Calculated properties

r²SCAN gives CuAuF5 (P-1, no. 2) a site magnetic moment (max.) of 0.75 Bohr magnetons, a magnetization of 0.00 T and an energy of the lowest non-ferromagnetic order relative to the ferromagnetic state of -88 meV per magnetic atom.
r²SCAN predicts that Tc3FeAl4 (Pmma, no. 51) has a site magnetic moment (max.) of 2.55 Bohr magnetons, a magnetization of 0.00 T and a magnitude of the spin polarization at the Fermi level of 0.00 %.
r²SCAN gives SmFe2B6 (Immm, no. 71) (remark: 4f moments left out) a site magnetic moment (max.) of 1.64 Bohr magnetons, a magnetization of 0.00 T, a magnitude of the spin polarization at the Fermi level of 0.00 % and an energy of the lowest non-ferromagnetic order relative to the ferromagnetic state of -39 meV per magnetic atom.
r²SCAN predicts that rhombohedral Y2Fe17 (R-3m) has a site magnetic moment (max.) of 2.91 Bohr magnetons, a magnetization of 1.92 T, a magnitude of the spin polarization at the Fermi level of 47 % and an energy of the lowest non-ferromagnetic order relative to the ferromagnetic state of 189 meV per magnetic atom. In experiments on it, the ordered moment is 1.87 μB (for Fe, 10 K, neutron powder diffraction) and the saturation moment per atom is 1.768 μB (powder, 4.2 K, vibrating sample magnetometer).
r²SCAN gives Fe3Co4Ge (P4/mmm, no. 123) a site magnetic moment (max.) of 3.15 Bohr magnetons, a magnetization of 1.99 T, a magnitude of the spin polarization at the Fermi level of 28 % and an energy of the lowest non-ferromagnetic order relative to the ferromagnetic state of 191 meV per magnetic atom.
r²SCAN gives Mn5B3 (I4/mcm) a site magnetic moment (max.) of 2.22 Bohr magnetons, a magnetization of 1.38 T, a magnitude of the spin polarization at the Fermi level of 35 % and an energy of the lowest non-ferromagnetic order relative to the ferromagnetic state of 59 meV per magnetic atom.
r²SCAN predicts that Zr2FeGa8 (P4/mmm) has a site magnetic moment (max.) of 1.58 Bohr magnetons, a magnetization of 0.00 T, a magnitude of the spin polarization at the Fermi level of 0.00 % and an energy of the lowest non-ferromagnetic order relative to the ferromagnetic state of -58 meV per magnetic atom.
r²SCAN gives V4Pd5 (Immm, no. 71) a site magnetic moment (max.) of 1.93 Bohr magnetons, a magnetization of 0.00 T, a magnitude of the spin polarization at the Fermi level of 0.00 % and an energy of the lowest non-ferromagnetic order relative to the ferromagnetic state of -117 meV per magnetic atom.
r²SCAN predicts that Ti5GeSi2 (I4/mcm) has a site magnetic moment (max.) of 0.44 Bohr magnetons, a magnetization of 0.00 T, a magnitude of the spin polarization at the Fermi level of 0.00 % and an energy of the lowest non-ferromagnetic order relative to the ferromagnetic state of -17 meV per magnetic atom.
r²SCAN predicts that Ba24Hf5ReO36 (P-3, no. 147) (remark: the magnetic order is undecided) has a site magnetic moment (max.) of 1.41 Bohr magnetons, a magnetization of 0.03 T and an energy of the lowest non-ferromagnetic order relative to the ferromagnetic state of 0.0 meV per magnetic atom.
r²SCAN+rVV10 gives Pr2Zn2I (P-6m2, no. 187) (remark: 4f moments left out; the magnetic order is undecided) a site magnetic moment (max.) of 0.14 Bohr magnetons, a magnetization of 0.00 T, a magnitude of the spin polarization at the Fermi level of 0.00 % and an energy of the lowest non-ferromagnetic order relative to the ferromagnetic state of -6 meV per magnetic atom.
r²SCAN+U predicts that K2MoF5 (P212121, no. 19) has a site magnetic moment (max.) of 1.69 Bohr magnetons, a magnetization of 0.00 T and an energy of the lowest non-ferromagnetic order relative to the ferromagnetic state of -8 meV per magnetic atom.